Simulation summary

compound & space group & case & functional & remark & top optical phonon [cm-1] & observed \\
\hline
Ga4B2As3Sb3 & P3m1 & +1% biaxial strain in the (0001) plane & DFT-PBEsol & without LO-TO splitting & 624 & - \\
Al2AuNb & P4/mmm & +2% biaxial strain in the (100) plane, other dimensions held & PET-OMat-S (machine-learned potential) & without LO-TO splitting & 293 & - \\
Sr4O2SBr2 & C2/m & - & DFT-PBEsol & without LO-TO splitting & 483 & - \\
Al2Ba2Se5 & P-3m1 & - & HSE06+D3 & without LO-TO splitting & 453 & - \\
Ni7Ge & Fm-3m & - & MACE-MPA-0 (machine-learned potential) & without LO-TO splitting & 280 & - \\
Hf2ZrSeTe5 & P3m1 & at 2 GPa & r²SCAN+D3(BJ) & without LO-TO splitting & 236 & - \\
Na2TlCl3 & Immm & - & DFT-PBEsol & without LO-TO splitting & 177 & - \\
NbTaZr2O8F2 & P2 & +2.25% biaxial strain in the (001) plane & PET-OMAD-S (machine-learned potential) & without LO-TO splitting & 884 & - \\
boron nitride (BN) & P-6m2 & - & rev-vdW-DF2 & without LO-TO splitting & 1345 & BN (hexagonal, P63/mmc): highest zone-centre phonon = 1370 cm⁻¹ (Lorentz oscillator parameters from literature infrared data) \\
CdCu2SiSeTe3 & Cm & - & DFT-PBEsol & without LO-TO splitting & 364 & - \\
MoNa2F5 & P4/mmm & - & hybrid DFT (HSE06) & not the ground state; without LO-TO splitting & 635 & - \\
Al4Te4BrClI2 & P1 & - & rVV10 & without LO-TO splitting & 481 & - \\